DFT results

With r²SCAN, we obtain for beta-V2O5 (P21/m) (remark: without LO-TO splitting) a highest zone-center phonon frequency of 1103 cm-1. When V2O5 (P21/m) is measured, the highest zone-centre phonon is 1017 cm⁻¹ (powder, Raman spectroscopy). With r2SCAN+rVV10, we obtain for Cs2SnP2 (Ibam) (remark: without LO-TO splitting) a highest zone-center phonon frequency of 333 cm-1. With r²SCAN, we obtain for NaLiWO4 (Cmcm) (remark: without LO-TO splitting) a highest zone-center phonon frequency of 946 cm-1. With r²SCAN, we obtain for HfOF2 (P4/mmm) (remark: without LO-TO splitting) a highest zone-center phonon frequency of 527 cm-1. Calculations on Cs3AgO (P63/mmc) with r²SCAN (remark: without LO-TO splitting) yield a highest zone-center phonon frequency of 312 cm-1. With r2SCAN+rVV10, we obtain for InSiTe3 (R-3) (remark: without LO-TO splitting) a highest zone-center phonon frequency of 485 cm-1. With r2SCAN+rVV10, we obtain for BaIBr (Pnma) (remark: without LO-TO splitting) a highest zone-center phonon frequency of 127 cm-1. With r2SCAN+rVV10, we obtain for Bi4CdTe7 (P-3m1) (remark: without LO-TO splitting) a highest zone-center phonon frequency of 146 cm-1.